{"formula": "In1 N1", "case": "(11-20) surface, film 7.1 angstroms in thickness", "xc": "HSE06", "VBM depth below vacuum [eV]": 5.9}
{"formula": "Br1 Fe1 Mn1 P1", "sg": "Pmm2, #25", "xc": "r2SCAN+rVV10", "near-Fermi-level density of states (DOS, window half-width ≈ 0.2 eV) [states/eV per atom]": 0.723, "Fermi velocity averaged over the Fermi surface [10⁵ m/s]": 2.335, "electron spin polarization in an energy window around EF [%]": -21.52, "largest on-site spin moment [μB]": 3.156}
{"formula": "Ir2 Si2 Ta1 Zr1", "sg": "Pmn2_1, #31", "case": "(100) surface, film 7.8 angstroms in thickness", "xc": "GGA-PBE", "nearest-neighbor distance averaged over all atoms [Å]": 2.471, "distance between the top and bottom atomic planes of the slab [Å]": 6.346, "separation of the closest pair of atoms [Å]": 2.306}
{"formula": "Cd1 F8 Mg3", "sg": "P2/m, #10", "case": "neutral V_F defect (site 4 of 4), 24-atom simulation cell", "xc": "r²SCAN", "remark": "doubtful", "M_tot per cell [μB]": 0.124, "largest on-site spin moment [μB]": 0.024}
{"formula": "Cd2 Hg3 Se2 Te3", "sg": "Imm2, #44", "xc": "GGA-PBEsol", "cell parameter a [Å]": 4.511, "b [Å]": 4.512, "length of lattice vector c [Å]": 31.58, "mass per unit volume [g/cm3]": 7.064, "nearest-neighbor distance averaged over all atoms [Å]": 2.727, "separation of the closest pair of atoms [Å]": 2.665}
{"formula": "Cr1 Hf2 N3", "sg": "P-3m1, #164", "case": "(10-10) surface, film 5.5 angstroms in thickness", "xc": "GGA-PBE", "surface energy γ [J/m2]": 2.3}
{"formula": "As1 Ga1", "xc": "GGA-PBEsol", "V/N [Å3/atom]": 23, "measured": "volume = 22.59 Å³/atom (diffraction)"}
{"formula": "MnP-type CrP", "case": "(001) surface, film 5.9 angstroms in thickness", "xc": "LDA", "remark": "doubtful: it includes the strain energy of another functional's geometry", "surface energy γ [J/m2]": 2.9}
{"formula": "Nb3 Ta1", "sg": "Fm-3m, #225", "case": "(110) surface, film 11.7 angstroms in thickness", "xc": "LDA", "work function [eV]": 4.8}
{"formula": "Ga1 Na1 Se2", "sg": "I4/mcm, #140", "xc": "HSE06@PBE", "calculated largest energy gap near the Fermi level [eV]": 2.542, "calculated energy of the lowest unoccupied state relative to the highest occupied state [eV]": 2.542}
{"formula": "S2 W1", "sg": "P6_3/mmc, #194", "case": "two-dimensional crystal, 3-layer", "xc": "LDA", "VBM depth below vacuum [eV]": 5.4, "measured": "S2 W1 (R3m): ionisation energy = 5.74 eV (film, 1 layer)"}
{"formula": "O2 Sn1", "sg": "Pbca, #61", "xc": "rigid-ion Morse (force field)", "V/N [Å3/atom]": 12, "measured": "O2 Sn1 (P42/mnm): volume = 11.92 Å³/atom (diffraction)"}
{"formula": "Cd1 Mg2 O8 Zn5", "sg": "P1, #1", "xc": "GGA-PBEsol", "calculated bandgap [eV]": 1.0}
{"formula": "ScInN2", "sg": "I41/amd", "case": "Cd substituting for In, 12.5% Cd", "xc": "GGA-PBEsol", "remark": "doubtful", "calculated largest energy gap near the Fermi level [eV]": 0.950}
{"formula": "Cl4 Hf3 N4 Zr1", "sg": "Cm, #8", "xc": "SevenNet-l3i5+D3(BJ) (machine-learned potential)", "ΔEf [eV per atom]": -2.0}
{"formula": "Ge1 N8 Si5", "sg": "Pm, #6", "case": "neutral V_N defect (site 5 of 8), 28 atoms per supercell, pure elements as reference", "xc": "GGA-PBEsol", "ΔEf [eV]": 4.4}
{"formula": "HfTiN2", "sg": "P4/nmm", "case": "(100) surface, 4.7 Å film", "xc": "GGA-PBEsol", "remark": "doubtful: it includes the strain energy of another functional's geometry", "surface energy γ [J/m2]": 3.1}
{"formula": "A15 Nb3Sn", "case": "Cd_Sn defect, 1/8 substitution", "xc": "GGA-PBEsol", "substitution energy [eV]": 1.7}
{"formula": "Nb1 O1", "sg": "Pm-3m, #221", "case": "(110) surface, film 16.8 angstroms in thickness", "xc": "r²SCAN", "work function [eV]": 3.2}
{"formula": "ScZnAlO4", "sg": "Imma", "xc": "LDA", "cell parameter a [Å]": 5.789, "b [Å]": 5.993, "length of lattice vector c [Å]": 8.339}
{"formula": "Sr2HfSnO6", "sg": "I4/m", "xc": "MACE-MPA-0+D3(BJ) (machine-learned potential)", "remark": "without LO-TO splitting", "highest phonon wavenumber at q = 0 (without LO–TO splitting) [cm⁻¹]": 765}
{"formula": "Ge2 Ni1 Pt1", "sg": "Pmc2_1, #26", "case": "(110) surface, film 12.4 angstroms in thickness", "xc": "GGA-PBE", "surface energy γ [J/m2]": 1.0}
{"formula": "bismuthinite (Bi2S3)", "xc": "LDA", "harmonic mean of the directional hole effective masses [m_e]": 1.269}
{"formula": "anatase HfO2", "sg": "I4_1/amd, #141", "case": "(001) surface, film 5.2 angstroms in thickness", "xc": "GGA-PBEsol", "electron affinity χ [eV]": 2.0, "measured": "HfO2 (phase not stated): electron affinity = 2.5 eV"}
{"formula": "In1 Te1", "sg": "R3m, #160", "case": "two-dimensional crystal, 2-layer", "xc": "GGA-PBE", "remark": "doubtful", "VBM depth below vacuum [eV]": 5.0}
{"formula": "BaPbO3", "sg": "Imma", "xc": "SevenNet-l3i5 (machine-learned potential)", "ΔEf [eV per atom]": -1.7}
{"formula": "Ge1 Pt2 Si1", "case": "film with its surfaces parallel to the (100) planes, ~7 Å thick ({110} of the parent tetragonal lattice)", "xc": "LDA", "near-Fermi-level density of states (DOS, window half-width ≈ 0.2 eV) [states/eV per atom]": 0.271}
{"formula": "Pd2 Se3 Te1", "sg": "P2_1, #4", "case": "two-dimensional crystal, 1 layer thick", "xc": "PBE+rVV10L", "remark": "doubtful: it includes the strain energy of another functional's geometry", "ΔEf [eV per atom]": -0.1}
{"formula": "F6 Rb2 Sn1", "sg": "P-3m1, #164", "case": "(11-20) surface, film 9.3 angstroms in thickness", "xc": "PW91", "VBM depth below vacuum [eV]": 8.0}
{"formula": "Hf1 Se2", "sg": "P2_1/c, #14", "case": "(001) surface, film 12.9 angstroms in thickness", "xc": "GGA-PBEsol", "VBM depth below vacuum [eV]": 5.4}
{"formula": "As5 Ga1 In4", "sg": "R3m, #160", "case": "P_As defect (site 3 of 5), 1/20 substitution", "xc": "GGA-PBEsol", "remark": "doubtful", "substitution energy [eV]": 0.1}
{"formula": "Al1 As1 Ga5 P5", "sg": "Pm, #6", "xc": "LAK", "remark": "doubtful: it includes the strain energy of another functional's geometry", "ΔEf [eV per atom]": -0.6}